DFT results

Crystal & Symmetry & Case & experimental value & Theory & Remark & Computed band gap [eV] \\
\hline
half-Heusler ThPtSn & - & - & - & HSE06 & - & 1.08 \\
LiHgBr3 & #62 & - & - & HSE06 & - & 3.31 \\
KNbO3 & R-3 & - & - & HSE06 & - & 5.50 \\
BaSrSnS4 & #40 & - & - & PBE & - & 2.46 \\
Tl3AsSe3 & #160 & - & band gap 1.3 eV & HSE06 & - & 1.02 \\
K2NaP & #194 & - & - & DD-RSH-CAM & - & 1.42 \\
cubic perovskite CsSrCl3 & - & - & - & PBE0 & - & 7.04 \\
DyRh4Tl3 & Im-3m & - & - & r2SCAN & 4f levels left out & 0.00 \\
V3Co & #223 & - & - & PBEsol & - & 0.00 \\
CsHSO4 & #2 & - & - & HSE06 & - & 7.42 \\
Ba3Cd2O3S2 & R3m & - & - & HSE06 & - & 3.19 \\
CsBa2Nb3O10 & P4/mmm & - & optical gap 3.25 eV (with about 10% of Ba₃Nb₅O₁₅ in the sample, at an unstated temperature, by diffuse reflectance, on a powder) & HSE06 & - & 2.77 \\
Li4TeO5 & #87 & - & - & r2SCANh & - & 4.49 \\
Y7ScO12 & Pa-3 & - & - & r2SCAN & - & 4.43 \\
LiCaAlN2 & #14 & - & - & GW (G0W0@r2SCAN) & - & 4.76 \\
NiGeF6 & R-3 & - & - & r2SCAN+U & - & 5.28 \\
Hf2VO5 & #63 & - & - & PBE & - & 0.26 \\
Na5LiSb2 & #59 & - & - & DD-RSH-CAM with spin-orbit coupling & - & 1.28 \\
Li13Co6RuO20 & #1 & - & - & r2SCAN+U & - & 1.12 \\
NaHSe & #40 & - & - & HSE06 & - & 3.71 \\
Cs2PbLa2S5 & R3m & - & - & HSE06 & - & 2.26 \\
YWC2 & #194 & - & - & PBE & - & 0.00 \\
Na2BaS2 & #164 & - & - & HSE06 & - & 4.00 \\
ScGa3 & #59 & - & ScGa3 (Pm-3m): band gap 0 eV (a metal, no gap) & r2SCAN & - & 0.00 \\
LiMnRuCl6 & #5 & - & - & r2SCAN+U+rVV10 & - & 0.40 \\
La3SbO3F3 & R3m & - & - & HSE06 & - & 1.84 \\
K2Cu2ThS4 & #12 & - & band gap 2.17 eV (optical measurement) & HSE06 & - & 1.90 \\
BaIn2SiS6 & Cc & - & - & HSE06 & - & 3.58 \\
CsMgFeP2 & #14 & - & - & r2SCAN+rVV10 & - & 0.69 \\
HfP2S6 & #43 & - & - & HSE06 & - & 3.34 \\
K2ZnGe3 & #191 & NSP calculation & - & r2SCAN & - & 0.00 \\
Cs2Cu2SnS4 & #21 & - & - & HSEsol & - & 1.94 \\